First-principles data

| crystal | space group | theory | volume [Å³ per atom] | expt. |
|---|---|---|---|---|
| Ti$_{2}$Sn | P6$_{3}$/mmc, #194 | DFT (PBEsol) | 17.7 | volume 17.81 Å³/atom (diffraction) |
| antifluorite dimagnesium silicide | - | DFT (r2SCAN) | 21.2 | volume 21.22 Å³/atom (diffraction) |
| CsPd$_{4}$CdTe$_{2}$ | P4/mmm, #123 | DFT (r2SCAN) | 26.3 | - |
| Mg$_{2}$Ir$_{3}$Ge | P6$_{3}$/mmc, #194 | DFT (PBEsol) | 15.8 | - |
| RbInH$_{4}$ | F$\bar{4}$3m, #216 | DFT (r2SCAN) | 20.6 | - |
| LiAu$_{2}$ | I4/mmm, #139 | DFT (r2SCAN) | 16.1 | - |
| MgIrIn$_{2}$ | Fm$\bar{3}$m, #225 | DFT (r2SCAN) | 18.1 | - |
| NiHfS2Br2 | R-3m | HSE06+D3 | 22.3 | - |
| NaLi(N3)2 | P-4 | DFT (r2SCAN) | 13.4 | - |
| CaMnNiGe$_{2}$ | P4/nmm, #129 | DFT (r2SCAN) | 17.5 | - |
| SbCl$_{3}$ (butter of antimony) | P6$_{3}$/m, #176 | r²SCAN+rVV10 | 26.3 | - |
| TcO$_{3}$ (technetium(VI) oxide) | P4/nmm, #129 | DFT (r2SCAN) | 13.1 | - |
| CsBr$_{2}$Cl (caesium dibromochloride) | Pmma, #51 | r²SCAN+rVV10 | 42.8 | - |
| CaInSn$_{3}$Sb$_{3}$ | Pm$\bar{3}$m, #221 | r²SCAN+rVV10 | 29.3 | - |
| Hg2Zn2(SO4)3 | P1 | DFT (r2SCAN) | 15.2 | - |
| YBi (yttrium monobismuthide) | P6$_{3}$/mmc, #194 | DFT (r2SCAN) | 32.1 | - |